At the optB88-vdW level, spinel ZnCr2S4 (Fd-3m) shows an isotropic shear modulus of 40.0 GPa, an isotropic Young's modulus of 104 GPa, an isotropic Poisson's ratio of 0.305, an elastic constant C11 of 132 GPa, an elastic constant C12 of 67.9 GPa and an elastic constant C13 of 67.9 GPa.
According to revTPSS, rock-salt MnO (Fm-3m) (remark: without LO-TO splitting) has a top optical phonon of 288 cm-1. In experiments on MnO (Fm-3m), the highest zone-centre phonon is 293.6 cm⁻¹ (rhombohedrally distorted rock salt, type-II antiferromagnetic, single crystal, 4.3 K, inelastic neutron scattering).
According to DFT-PBEsol, orthorhombic YFeO3 (Pnma) has a volume of 11 Å³/atom. In experiments on YFeO3 (Pnma), the volume is 11.19 Å³/atom (diffraction).
According to RPBE, Mn3Sn (P63/mmc) has a lattice constant a of 5.621 Å and a lattice constant c of 4.530 Å. As measured, it has a = 5.674, c = 4.537 Å (Ni3Sn (D0_19) type, Sn-saturated at 475-635 C, X-ray diffraction).
According to DFT-HSE06, full-Heusler SnZrNi2 has an energy of formation of -0.6 eV/atom.
According to DFT-HSE06, Ta5Ge3 (#140) has a volume of 16 Å³/atom.
At the rVV10 level, AlTi4N3 (P63/mmc) shows an energy of formation of -1.5 eV/atom.
According to vdW-DF2, BaB6 (#221) has a volume of 11 Å³/atom. Experimentally, it has a volume of 11.11 Å³/atom (diffraction).
At the BEEF-vdW level, Li (#229) shows a volume of 20 Å³/atom. In the lab, it shows a volume of 21.05 Å³/atom (20 K, diffraction).
According to DFT-PBE, NiLa (#63) has a lattice constant a of 3.862 Å, a lattice constant b of 10.899 Å and a lattice constant c of 4.386 Å. When it is measured, a = 3.907, b = 10.81, c = 4.396 Å (on the paper's own axes).
According to PET-OMat, harmonic, on a structure that the potential relaxed and DFT didn't, Al2ZnO4 spinel (remark: without LO-TO splitting) has a top optical phonon of 738 cm-1. In experiments on it, the highest zone-centre phonon is 758 cm⁻¹ (single crystal, Raman).
At the r²SCAN+rVV10 level, Pd (Fm-3m) shows a net moment of 0.4 μB/atom.
At the vdW-DF3-opt2 level, rock-salt CsF (#225) shows a lattice constant a of 5.972 Å. Experimentally, it has a = 6.02 Å (293 K).
According to DFT-r2SCAN, L21 TiRu2Si has an energy of formation of -1.0 eV/atom.
According to PBE+D3, chalcopyrite SnCdAs2 has a longitudinal speed of sound of 3.86 km/s, a transverse speed of sound of 2.02 km/s and a Debye temperature of 219 K. As measured, it has a transverse speed of sound of 2.06 km/s and a Debye temperature of 234.4 K (T to 0 K).
According to DFT-HSE06, Mo10Ag6O33 (#2) (remark: it relaxed far from the starting structure) has an energy of formation of -1.6 eV/atom.
At the PBE0 level, Mo2K2O7 (#2) shows an energy of formation of -2.1 eV/atom.
At the B3LYP level, Cs2HfF6 (P-3m1) shows an energy of formation of -3.7 eV/atom.
At the DFT-PBE level, kesterite-type ZnCu2GeS4 shows a volume of 19 Å³/atom.
According to DFT-r2SCAN, thortveitite-type Mn2P2O7 has a cohesive energy of 5.35 eV per atom.
At the RPBE level, BiSeI (#62) (remark: it relaxed far from the starting structure) shows an energy of formation of -0.4 eV/atom. Experiment gives it a formation enthalpy of -27.2 kcal/mol (vapour pressure measurement).
At the r²SCAN+D4 level, rock-salt RbF (#225) shows an elastic constant C33 of 66.9 GPa, an elastic constant C44 of 9.1 GPa and an elastic constant C66 of 9.1 GPa. In the lab, RbF (Fm-3m) shows a C44 of 9.25 GPa (rocksalt).
According to RPBE, C14 Mn2Hf (#194) has a spin moment of Hf of 0.03 μB and a spin moment of Mn of 1.55 μB.
At the HSE06+D3 level, CuN3 (I41/a) (remark: of the electrons alone, at long wavelengths) shows a refractive index of 2.01 and a birefringence of 0.774.
At the mTASK level, beta-CdTeO3 (Pnma) (on the r2SCAN structure) shows a theoretical band gap of 4.0 eV. Measurements on CdTeO3 (phase not stated) find a band gap of 3.9 eV (direct).
According to PBE+D3, LuPrSe3 (#63) has a volume of 26 Å³/atom. Measurements on LuPrSe3 (Cmcm) find a volume of 25.67 Å³/atom (193 K, diffraction).
At the r²SCAN0 level, Co2B (#140) (remark: in its own antiferromagnetic order) shows a net moment of 0.0 μB/atom. As measured, it has a saturation moment per atom of 0.507 μB (printed per 3d atom).
According to DFT-r2SCAN, Ti5BaO11 (#14) has an electronic permittivity of 5.41.
According to SCAN, FeSi-type OsSi (#198) has a theoretical band gap of 0.6 eV. Experimentally, it has a band gap of 0.34 eV (cubic FeSi type, 300 K).
At the DFT (LDA) level, BiAgP2S6 (#2) shows an energy of formation of -0.3 eV/atom.
At the revPBE level, alpha-NbO2 (I41/a) shows an energy of formation of -2.4 eV/atom. In the lab, NbO2 (I41/a) shows a formation enthalpy of -795.3 kJ/mol (α, 298 K).
At the DFT-r2SCAN level, Pb2KCl5 (#14) (remark: it relaxed far from the starting structure) shows an isotropic shear modulus of 12.2 GPa, an isotropic Young's modulus of 31.4 GPa, an elastic constant C11 of 44.8 GPa, an elastic constant C12 of 17.9 GPa, an elastic constant C13 of 20.8 GPa and an elastic constant C33 of 39.4 GPa. As measured, Pb2KCl5 (P21/c) has a shear modulus of 11 GPa (monoclinic, G44 component) and a Young's modulus of 29.9 GPa (E1, approximate).